Crystal, Symmetry, System, measured, Theory, Remark, Result
SnSiGe2, P-4m2, -2.25% biaxial strain in the (001) plane, -, DFT-PBEsol, -, ΔE vs. the undeformed cell 9.386 meV atom⁻¹; ⟨σ_∥⟩ (tension positive) -2.744 GPa
SrAuAg, P-6m2, -, -, DFT-PBEsol, without LO-TO splitting, highest optical phonon frequency at Γ 148 1/cm
tetragonal TiSe₂, I4₁/amd, -, "TiSe2 (P-3c1): band gap 0.15 eV (film, 1 layer, 10 K, ARPES)", GFN1-xTB (tight binding), doubtful: it relaxed to a cell whose proportions differ from the given one's by over 8%, calculated minimum direct band gap 0.261 eV
tetragonal Na₂AgAsSe₄, I4̄, -, -, r²SCAN+D3(BJ), -, directionally averaged hole effective mass (harmonic mean) 1.510 m₀